At the DFT-r2SCAN level, IrRu$_5$ in #8 shows a volume of 13.6 Å³ per atom.

According to DFT-r2SCAN, LaCoPdGe2 in I-4m2 has a mean Bader basin volume (La) of 21.4 Å³, a mean Bader basin volume (Co) of 14.5 Å³, a mean Bader basin volume (Pd) of 19.3 Å³ and a mean Bader basin volume (Ge) of 18.9 Å³.

According to DFT-r2SCAN, SnHf$_2$B in #166 has a volume of 18.7 Å³ per atom.

At the r2SCAN+U shifted to the HSE06 gap level, Ca2MnSbO6 in P-1 shows a theoretical onset above band gap of 1.10 eV, an onset of direct absorption at 10 per μm of 4.11 eV, a direct absorption at 589 nm of 0.00 per μm and an efficiency of an ideal solar cell 0.5 μm thick by direct absorption of 1.3 %.

According to r2SCAN + SOC, C$_{13}$H$_{17}$BrO$_5$S in #4 has a valence spin splitting of 0.00 meV and a conduction spin splitting of 0.00 meV.

According to DFT-r2SCAN, Al$_2$PtIr in #123 has a permittivity at 633 nm (ε1) of -3.4 and a permittivity at 633 nm (ε2) of 11.

At the r2SCAN+rVV10 level, Cs3Ag2Br7 in I4/mmm shows an electrons per atom (filled shells, Cs 5p) of 6.0, a band centre from the Fermi level (filled shells, Cs 5p) of -7.11 eV, an electrons per atom (filled shells, Ag 4d) of 9.6, a band centre from the Fermi level (filled shells, Ag 4d) of -3.69 eV, an electrons per atom (filled shells, Br 4p) of 5.6 and a band centre from the Fermi level (filled shells, Br 4p) of -1.84 eV.

According to DFT-r2SCAN, InCuY$_2$ in #123 has an energy of formation of -0.42 eV per atom.

At the DFT-r2SCAN level, SrPaMoO6 in P-31c shows a net moment of 0.11 μB per atom.

At the DFT-r2SCAN level, Ru$_{18}$Co$_2$Ti$_9$B$_8$ in #127 shows a site moments (Co) of 2.27 μB.

According to DFT-r2SCAN, In in #70 (remark: metallic, and in good metals electrons carry most of the heat) has a bulk over shear modulus of 6.39, a longitudinal sound speed of 2.64 km/s, a transverse sound speed of 0.95 km/s, a mean sound speed of 1.08 km/s, a Debye temperature of 108 K and a minimum lattice thermal conductivity of 0.29 W/(m K). Experimentally, In (I4/mmm) has a longitudinal speed of sound of 2.6 km/s (solid, probably near melting point), a transverse speed of sound of 0.74 km/s (293 K) and a Debye temperature of 108 K (compiled low-temperature limit).

At the r2SCAN+rVV10 level, Rb3Ce2BiTe6 in C2/m shows a site moments (Ce) of 1.04 μB.

At the r2SCAN+rVV10 level, C10H8CuN2O6PV in P-1 shows a bulk over shear modulus of 2.40, a longitudinal sound speed of 3.97 km/s, a transverse sound speed of 2.05 km/s, a mean sound speed of 2.30 km/s, a Debye temperature of 313 K and a minimum lattice thermal conductivity of 0.94 W/(m K).

According to DFT-r2SCAN, Al$_2$Cu$_6$Mg in #15 has a resistivity times mean free path along worst axis of 12.5 ×10⁻¹⁶ Ω m².

According to r2SCAN+rVV10, PuPb$_2$KBr$_8$ in #10 has a nearest neighbours (Pu–Br) of 2.87 Å, a nearest neighbours (Pb–Br) of 2.94 Å and a nearest neighbours (K–Br) of 3.16 Å.

At the r2SCAN+rVV10 level, TaCu$_2$NaSe$_4$ in #111 shows an electrons per atom (filled shells, Cu 3d) of 9.7, a band centre from the valence band top (filled shells, Cu 3d) of -2.12 eV, an electrons per atom (filled shells, Ta 5d) of 3.9, an electrons per atom (filled shells, Se 4p) of 4.6 and a band centre from the valence band top (filled shells, Se 4p) of -2.89 eV.